Within SOGGA, Sr2IrH5 (I4mm) (remark: without LO-TO splitting) is found to have a highest zone-center phonon frequency of 1949 cm⁻¹.

Sn2Bi2Te5 (P-3m1) was studied in rVV10 (remark: without LO-TO splitting), where its highest zone-center phonon frequency equals 131 cm⁻¹.

Within PET-OMat-S (machine-learned potential), K2NiF4-type dicalcium silicate (-1% isotropic strain within the (100) plane) (remark: without LO-TO splitting) is found to have a highest zone-center phonon frequency of 735 cm⁻¹.

Within HSE06, Cu2NiO2 (P-3m1) (remark: without LO-TO splitting) is found to have a highest zone-center phonon frequency of 465 cm⁻¹.

aluminum nitride (R3m) ([0001] axis strained uniaxially by -0.8%) was studied in PBEsol (remark: without LO-TO splitting), where its highest zone-center phonon frequency equals 851 cm⁻¹. When AlN (F-43m) is measured, the highest zone-centre phonon is 646 cm⁻¹ (film, infrared spectroscopic ellipsometry).

ordered Cs0.5Rb1.5Te (P-4m2) was studied in HSE06 (remark: without LO-TO splitting), where its highest zone-center phonon frequency equals 84 cm⁻¹.

Within MACE-MPA-0 (machine-learned potential), CuTiP2 (P4/nmm) (remark: without LO-TO splitting) is found to have a highest zone-center phonon frequency of 313 cm⁻¹.

AuAgPb4 (P4/mmm) was studied in PET-OMAD-S (machine-learned potential) (remark: without LO-TO splitting), where its highest zone-center phonon frequency equals 105 cm⁻¹.

Within PET-OMAD-S (machine-learned potential), MgLaAgIn (F-43m) (remark: without LO-TO splitting) is found to have a highest zone-center phonon frequency of 158 cm⁻¹.

Within r²SCAN+D3(BJ), fluorite-type strontium chloride (Fm-3m) ([110] axis strained uniaxially by -2.4%) (remark: without LO-TO splitting) is found to have a highest zone-center phonon frequency of 193 cm⁻¹.

Within PET-MAD-S 1.6 (machine-learned potential), Nb3Mo5 (P4mm) (remark: without LO-TO splitting) is found to have a highest zone-center phonon frequency of 237 cm⁻¹.

Within HSE06, TiRhBi (F-43m) (remark: without LO-TO splitting) is found to have a highest zone-center phonon frequency of 216 cm⁻¹.

YPd2Ge2 (I4/mmm) was studied in optB88-vdW (remark: without LO-TO splitting), where its highest zone-center phonon frequency equals 252 cm⁻¹.

manganese aluminum (P4/mmm) was studied in PBEsol (remark: without LO-TO splitting), where its highest zone-center phonon frequency equals 351 cm⁻¹.

Within r2SCAN, Ti4Fe (I4/m) (at 6 GPa) (remark: without LO-TO splitting) is found to have a highest zone-center phonon frequency of 300 cm⁻¹.

Within Stillinger-Weber (force field), Cd2Hg3Zn3S8 (P3m1) (remark: without LO-TO splitting) is found to have a highest zone-center phonon frequency of 447 cm⁻¹.

ZnAlPSe (R3m) was studied in PBEsol (remark: without LO-TO splitting), where its highest zone-center phonon frequency equals 436 cm⁻¹.

Within PBEsol, Rb5AgSOTe (P4mm) (remark: without LO-TO splitting) is found to have a highest zone-center phonon frequency of 549 cm⁻¹.

Within r2SCAN, BaMg2As2 (Fddd) (remark: without LO-TO splitting) is found to have a highest zone-center phonon frequency of 321 cm⁻¹.

Within PBEsol, Y3Sc3CuSi2 (P-62m) (remark: without LO-TO splitting) is found to have a highest zone-center phonon frequency of 276 cm⁻¹.

AgSbS (Pmn21) was studied in LDA (remark: without LO-TO splitting), where its highest zone-center phonon frequency equals 309 cm⁻¹.

SiAsS (P-1) ([100] axis strained uniaxially by +1.2%) was studied in PET-MAD-S 1.6+D3(BJ) (machine-learned potential) (remark: without LO-TO splitting), where its highest zone-center phonon frequency equals 525 cm⁻¹.

Within r²SCAN+D3(BJ), MgTl2S4 (R-3m) (remark: without LO-TO splitting) is found to have a highest zone-center phonon frequency of 368 cm⁻¹.

Within PET-OMAD-S (machine-learned potential), ZrVGe (P4/nmm) (remark: without LO-TO splitting) is found to have a highest zone-center phonon frequency of 289 cm⁻¹.